GeN₄Si₂ (space group P2₁/m) was studied in HSE06@PBE, where its calculated lowest direct band-gap energy E_dir equals 5.481 eV.

As measured, ZrO2 (tetragonal, P42/nmc) has a smallest direct gap of 5.87 eV (film, nanostructure, 5 nm layers in Al2O3 nanolaminate, Al2O3 absorption subtracted, optical transmission and reflection). The (100) face of t-zirconia (film 5.4 angstroms in thickness) was studied in DFT (r2SCAN), where its calculated lowest direct band-gap energy E_dir equals 3.041 eV.

As measured, Mg0.5Zn0.5O (alloy, P63mc) has a band gap of 4.5 eV (film). Within PBE0@PBE, ordered Mg₀.₅Zn₀.₅O (space group R3m) is found to have a calculated lowest direct band-gap energy E_dir of 4.186 eV.

A nanosheet of HO₃PSn (space group Cc) (thickness 1 layer) was studied in DFT (LDA), where its calculated lowest direct band-gap energy E_dir equals 4.101 eV.